CaOSSr (#109) / vdW-DF-C09 / heat of formation: -2.68 eV/atom
Ba4Bi5PbSn (#6) / AM05 (remark: doubtful: it includes the strain energy of another functional's geometry) / heat of formation: -0.66 eV/atom
AlCo3Ga2Mn3Ta3 (#44) / DFT-r2SCAN / heat of formation: -0.24 eV/atom
Ba5Bi2O2 (#12) / DFT-PBEsol / S-wave velocity of the polycrystalline material: 1.407 km/s / elastic Debye temperature θ_D: 145.3 K
ordered Hf0.75Ti0.25N (#12), neutral missing Hf atom (v_Hf) (site 3 of 4), 48-atom cell, from the pure elements / PET-OMat-S (machine-learned potential) / E_f: 2.49 eV
Al2Bi2O7Sr (#155), Pb at the Bi position (Pb_Bi), 1 in 8 / optB88-vdW / net spin magnetic moment per cell: 1 Bohr magnetons / largest on-site spin moment: 0.295 Bohr magnetons
PtScSn (#189) / PET-OMAD-S (machine-learned potential) / V/N: 19.1 Å³/atom; vs measured: PtScSn (P-62c): volume = 19.13 Å³/atom (diffraction)
strontium metatantalate (#12) / DFT-HSE06 / computed minimum direct band gap: 5.833 eV; vs measured: SrTa2O6 (orthorhombic, Pnma): band gap = 4.4 eV
MgPd2As (Cmcm), (001) surface, 3.6 Å film / DFT-r2SCAN / mean nearest-neighbour distance: 2.555 angstrom / slab thickness between the outermost nuclei: 2.797 angstrom / closest atom–atom distance: 2.469 angstrom
Fe5Sn (#12) / PET-OMat-S (machine-learned potential) / V/N: 13.1 Å³/atom
Ca2Rh (#140) / r2SCAN+SOC / computed band-gap energy: 0.00 eV
Ca3Sn (#176), neutral missing Ca atom (v_Ca), 24-atom cell / DFT-HSE06 / DOS within ~0.4 eV of E_F: 0.257 states/eV per atom
InSn5, (010) slab, about 14 Å thick ({110} on the underlying tetragonal axes) / DFT-HSE06 / work function: 4.05 eV
Ca2MgS3 (#71), (100) facet, 11.6 Å film / HISS / electron affinity χ: 2.34 eV
CuNiSr2 (#160) / WC / DOS within ~0.2 eV of E_F: 0.721 states/eV per atom / mean magnitude of the group velocity on the Fermi surface: 3.990 10⁵ m/s
AuPd2Zr (#139), (100) facet, 6.0 Å film / r2SCAN+SOC / work function: 4.28 eV
AsB6N3P2 (#156), neutral missing N atom (v_N) (site 2 of 3), 48-atom cell / GFN1-xTB (tight binding) / DOS within ~0.4 eV of E_F: 0.059 states/eV per atom
Ir2Mg3RhSn3 (#189), neutral interstitial Rh (Rh_i), 27-atom cell, from the pure elements / DFT-HSE06 (remark: doubtful: it includes the strain energy of another functional's geometry) / E_f: 1.62 eV
Al6Ge2Rh (#157) / HISS / DOS within ~0.4 eV of E_F: 0.164 states/eV per atom
moissanite-6H (carborundum), Cr at the Si position (Cr_Si) (site 3 of 3), 1 in 24 / r2SCAN+rVV10 / net spin magnetic moment per cell: 2 Bohr magnetons / largest on-site spin moment: 1.823 Bohr magnetons
Ag2GaAl6 (C2/m), (100) surface, 8.5 Å film / DFT-r2SCAN / mean nearest-neighbour distance: 2.757 angstrom / slab thickness between the outermost nuclei: 6.835 angstrom / closest atom–atom distance: 2.740 angstrom
CoFeMn2 (#119), (100) facet, 5.2 Å film / DFT-r2SCAN / net magnetic moment μ: 2.99 Bohr magnetons per atom
Hf3N4Sc2 (#164), Bi at the Hf position (Bi_Hf) (3-fold site), 1 in 12 / DFT-r2SCAN / ΔE_sub: 3.04 eV
ilmenite NiTiO3 (R-3), Ga substituting for Ti, 1 in 8 / DFT-r2SCAN (remark: not the ground state) / unit cell dimension a: 5.014 angstrom / c: 13.67 angstrom / average nearest-neighbor distance at the 6-coordinate dopant site: 2.024 angstrom / relative change in volume per atom: -0.815 %